Computed values

Within DFT (r2SCAN), Gd4Pd9Sn3 [Pm-3m] (remark: the magnetic order is undecided) is found to have a magnetization M of 0.9 Bohr magnetons per atom.
HfNi2Si2 [I4/mmm] was studied in DFT (r2SCAN), where its magnetization M equals 0.0 Bohr magnetons per atom.
Within DFT-PBE, MoFeP [P-62m] is found to have a magnetization M of 0.1 Bohr magnetons per atom.
TaBi [P-3m1] was studied in DFT-PBE, where its magnetization M equals 0.0 Bohr magnetons per atom.
cubic MnNi6CuH [F-43m] was studied in DFT (r2SCAN), where its magnetization M equals 0.8 Bohr magnetons per atom.
Within DFT (r2SCAN), RhTe [P63/mmc] is found to have a magnetization M of 0.0 Bohr magnetons per atom.
orthorhombic Cu3I2Cl [Cmc21] was studied in HSE06+D3, where its magnetization M equals 0.0 Bohr magnetons per atom.
Within DFT (r2SCAN), hexagonal YCo4Al [P6222] is found to have a magnetization M of 1.1 Bohr magnetons per atom. As measured, YCo4Al (alloy, P6/mmm) has a saturation moment per atom of 0.7 μB (4 K, magnetisation to 9 T).
Within DFT (r2SCAN), cubic GdCo3B [Pm-3m] is found to have a magnetization M of 1.2 Bohr magnetons per atom.
Within DFT (r2SCAN), KPt2Zn3 [P6/mmm] is found to have a magnetization M of 0.0 Bohr magnetons per atom.
zircon-type calcium chromate was studied in DFT (r2SCAN), where its magnetization M equals 0.0 Bohr magnetons per atom.
Within DFT-PBEsol, Na2SnS3 [Cc] is found to have a magnetization M of 0.0 Bohr magnetons per atom.
tetragonal NaZnBi [P4/nmm] was studied in DFT (r2SCAN), where its magnetization M equals 0.0 Bohr magnetons per atom.
tetragonal Sc2Cu [I4/mcm] was studied in DFT-PBE, where its magnetization M equals 0.4 Bohr magnetons per atom.
Within DFT-PBEsol, hexagonal Zr5Sb4 [P63/mcm] is found to have a magnetization M of 0.0 Bohr magnetons per atom.
Within DFT (r2SCAN), tetragonal Ba2Sb [I422] is found to have a magnetization M of 0.3 Bohr magnetons per atom.
Within DFT-PBE, tetragonal LaOsIrSi2 [I-4m2] is found to have a magnetization M of 0.0 Bohr magnetons per atom.
Within DFT (r2SCAN), Na9Sm6NbO16 [P2/m] (remark: 4f moments left out) is found to have a magnetization M of 0.0 Bohr magnetons per atom.
Within vdW-DF-cx, trigonal PoTe2 [P-3m1] is found to have a magnetization M of 0.0 Bohr magnetons per atom.
rhombohedral Rb2LiAlF6 [R-3m] was studied in r2SCAN+rVV10, where its magnetization M equals 0.0 Bohr magnetons per atom.
Within r2SCAN+U, Li4Fe4MoO10 [C2/m] is found to have a magnetization M of 0.9 Bohr magnetons per atom.
P2I3Cl11 [Cm] was studied in r2SCAN+D4, where its magnetization M equals 0.0 Bohr magnetons per atom.
Within r2SCANh, defect chalcopyrite cadmium gallium telluride [I-4] is found to have a magnetization M of 0.0 Bohr magnetons per atom.
Within DFT (r2SCAN), orthorhombic Sr2CuPtO5 [Cmmm] (remark: the magnetic order is undecided) is found to have a magnetization M of 0.0 Bohr magnetons per atom.
orthorhombic Ca2LaAl3 [Cmcm] was studied in DFT-PBE, where its magnetization M equals 0.0 Bohr magnetons per atom.
Within r2SCAN+U, VOF [Pnma] is found to have a magnetization M of 0.7 Bohr magnetons per atom.
tetragonal LaCuH [P4/mmm] was studied in DFT (r2SCAN), where its magnetization M equals 0.1 Bohr magnetons per atom.
Within DFT (r2SCAN), La2CoAgSb4 [P4/nmm] (remark: the magnetic order is undecided) is found to have a magnetization M of 0.0 Bohr magnetons per atom.
Within r2SCAN+rVV10, tetragonal LaFeB [P4/nmm] is found to have a magnetization M of 0.0 Bohr magnetons per atom.
Within DFT (r2SCAN), CsPb3 [Fm-3m] is found to have a magnetization M of 0.0 Bohr magnetons per atom.
NaGdTi2O6 [Pmn21] was studied in DFT (r2SCAN) (remark: the magnetic order is undecided), where its magnetization M equals 0.7 Bohr magnetons per atom.
Pd3Ge [I4/mcm] was studied in DFT (r2SCAN), where its magnetization M equals 0.0 Bohr magnetons per atom.